First-principles data

* WMoTe4, sheet: GGA-PBEsol unit-cell edge length a 3.420 Å, cell parameter along the b axis 6.264 Å, distance between the outermost atomic planes 4.144 Å
* lonsdaleite Ge: GGA-PBE unit-cell edge length a 4.061 Å, unit-cell parameter c 6.693 Å, ρ 5.048 g/cm3, average nearest-neighbour interatomic distance 2.491 Å, shortest distance between non-H atoms 2.491 Å [lab value: Ge (P63/mmc): a = 3.986, c = 6.577 Å (nanostructure, synchrotron X-ray diffraction); Ge (fcc, Fd-3m): density 5.32 g/cm³ (293 K)]
* TaNbP2 (Imm2): r²SCAN unit-cell edge length a 3.320 Å, cell parameter along the b axis 3.332 Å, unit-cell parameter c 11.47 Å
* hexagonal tungsten bronze-type AlF3, substitutional Cd impurity at the Al site (CdAl) (site 1 of 2), 1 in 6: GGA-PBEsol unit-cell edge length a 7.107 Å, cell parameter along the b axis 12.20 Å, unit-cell parameter c 7.238 Å, average bond length at the dopant site (6 nearest neighbors) 2.115 Å, change in cell volume per atom 4.181 %
* orthorhombic SnSi3O8 (Pmmm), substitutional Al impurity at the Si site (AlSi) (site 1 of 3), 1 in 9: GGA-PBEsol unit-cell edge length a 2.829 Å, cell parameter along the b axis 6.184 Å, unit-cell parameter c 6.210 Å, average bond length at the dopant site (6 nearest neighbors) 1.890 Å, change in cell volume per atom 1.154 %
* tetragonal Ti2MnFe (P4/mmm), under +1.5% of biaxial strain in the (001) plane: GGA-PBE unit-cell edge length a 3.012 Å, unit-cell parameter c 5.898 Å
* monoclinic Na2AgAl3O6 (C2/m), substitutional Pb impurity at the Al site (PbAl) (site 2 of 2), 1 in 12: GGA-PBEsol unit-cell edge length a 11.15 Å, cell parameter along the b axis 8.798 Å, unit-cell parameter c 5.100 Å, average bond length at the dopant site (6 nearest neighbors) 2.239 Å, change in cell volume per atom 4.326 %
* orthorhombic SnSiO4 (Cmmm): GGA-PBE unit-cell edge length a 6.331 Å, cell parameter along the b axis 6.503 Å, unit-cell parameter c 2.978 Å, ρ 5.711 g/cm3, average nearest-neighbour interatomic distance 1.858 Å, shortest interatomic contact 1.785 Å
* antifluorite Mg2Ge (Fm-3m), Sb substituting for Ge, 1 in 8: r²SCAN unit-cell edge length a 6.406 Å, average bond length at the dopant site (8 nearest neighbors) 2.930 Å, change in cell volume per atom 2.524 %
* trigonal GeSi3C3Sn (P3m1), substitutional B impurity at the C site (BC) (next to 3 Si and 1 Sn), 1 in 12: GGA-PBE unit-cell edge length a 3.383 Å, unit-cell parameter c 11.61 Å, average bond length at the dopant site (4 nearest neighbors) 2.087 Å, change in cell volume per atom 0.837 %
* perovskite RbMnF3: LDA unit-cell edge length a 4.138 Å [lab value: a = 4.24 Å]
* trigonal GeSi4C (P3m1): r²SCAN unit-cell edge length a 3.627 Å, unit-cell parameter c 9.064 Å
* rhombohedral Hf2CN (R-3m): LDA unit-cell edge length a 3.189 Å, unit-cell parameter c 15.61 Å, ρ 13.88 g/cm3, average nearest-neighbour interatomic distance 2.250 Å, shortest interatomic contact 2.247 Å
* hydrophilite (CaCl2): r²SCAN unit-cell edge length a 6.259 Å, cell parameter along the b axis 6.493 Å, unit-cell parameter c 4.160 Å [lab value: a = 6.261, b = 6.429, c = 4.167 Å (298 K, X-ray powder diffraction, on the paper's own axes)]
* tetragonal Ru2RhCoAl4 (P4/mmm): GGA-PBE unit-cell edge length a 5.915 Å, unit-cell parameter c 2.990 Å
* Fe2CoNiB4 (Pm), Cu substituting for Fe (site 1 of 2), 25% Cu: GGA-PBEsol unit-cell edge length a 3.925 Å, cell parameter along the b axis 3.019 Å, unit-cell parameter c 5.222 Å, average bond length at the dopant site (7 nearest neighbors) 2.157 Å, change in cell volume per atom 0.994 %
* Ga4AsN3 (P-43m): GGA-PBEsol unit-cell edge length a 4.799 Å
* cubic CaHgBi (F-43m): GGA-PBEsol unit-cell edge length a 7.144 Å
* rhombohedral SnCdSeTe (R3m), substitutional Ga impurity at the Sn site (GaSn), 1 in 7: rVV10 unit-cell edge length a 4.336 Å, unit-cell parameter c 20.96 Å, average bond length at the dopant site (6 nearest neighbors) 3.109 Å, change in cell volume per atom -1.174 %
* tetragonal ZrTi2N3 (I4/mmm), substitutional Sn impurity at the Ti site (SnTi), 1 in 10: GGA-PBE unit-cell edge length a 3.137 Å, unit-cell parameter c 13.23 Å, average bond length at the dopant site (6 nearest neighbors) 2.233 Å, change in cell volume per atom 2.397 %
* trigonal TiTa3Al2C2 (P3m1), substitutional B impurity at the C site (BC) (next to 6 Ta), 1 in 8: r²SCAN unit-cell edge length a 3.077 Å, unit-cell parameter c 13.90 Å, average bond length at the dopant site (6 nearest neighbors) 2.196 Å, change in cell volume per atom 0.589 %
* triclinic Ge3Si7 (P1), substitutional Bi impurity at the Ge site (BiGe) (site 3 of 3), 1 in 9: r²SCAN unit-cell edge length a 3.915 Å, cell parameter along the b axis 5.540 Å, unit-cell parameter c 10.36 Å, average bond length at the dopant site (4 nearest neighbors) 2.662 Å, change in cell volume per atom 2.045 %
* rock-salt SnSe, substitutional Bi impurity at the Sn site (BiSn), 6.25% Bi: r²SCAN unit-cell edge length a 6.027 Å, average bond length at the dopant site (6 nearest neighbors) 3.011 Å, change in cell volume per atom 0.447 %
* Bi6TeSe5 (P3m1), S substituting for Se (site 4 of 5), 1 in 15: PBE+D3(BJ) unit-cell edge length a 4.242 Å, unit-cell parameter c 22.84 Å, average bond length at the dopant site (3 nearest neighbors) 2.759 Å, change in cell volume per atom -0.416 %
* alpha-cristobalite SiO2 (P41212): LDA unit-cell edge length a 4.921 Å, unit-cell parameter c 6.819 Å, ρ 2.417 g/cm3, average nearest-neighbour interatomic distance 1.620 Å, shortest interatomic contact 1.620 Å [lab value: a = 4.97, c = 6.93 Å (low cristobalite), density 2.3 g/cm³ (cristobalite, listed as specific gravity)]
* monoclinic In2Al2N3As (Cm): GGA-PBEsol unit-cell edge length a 11.29 Å, cell parameter along the b axis 3.520 Å, unit-cell parameter c 6.218 Å, ρ 5.440 g/cm3, average nearest-neighbour interatomic distance 2.027 Å, lattice parameter β (conventional cell) 98.14 °
* WMoS2Te2 (P-6m2), under -1.6% of biaxial strain in the (0001) plane (on the ordered crystal's own axes): rVV10 unit-cell edge length a 3.344 Å, unit-cell parameter c 13.43 Å
* orthorhombic ZrTi3O8 (Cmmm): LDA unit-cell edge length a 6.494 Å, cell parameter along the b axis 6.549 Å, unit-cell parameter c 6.003 Å
* Ga2GeSe (R3m): PBE+D3(BJ) unit-cell edge length a 4.115 Å, unit-cell parameter c 19.77 Å
* GeSi5 (C2/m), As substituting for Si (site 4 of 5), 5% As: GGA-PBEsol unit-cell edge length a 14.36 Å, cell parameter along the b axis 3.901 Å, unit-cell parameter c 9.188 Å, average bond length at the dopant site (4 nearest neighbors) 2.446 Å, change in cell volume per atom 0.398 %
* cubic Co3NiFe4 (Im-3m): GGA-PBE unit-cell edge length a 5.691 Å
* CsCl-type AgCd: r²SCAN unit-cell edge length a 3.348 Å, ρ 9.750 g/cm3, average nearest-neighbour interatomic distance 2.899 Å, shortest interatomic contact 2.899 Å [lab value: a = 3.34 Å (CsCl type (B2))]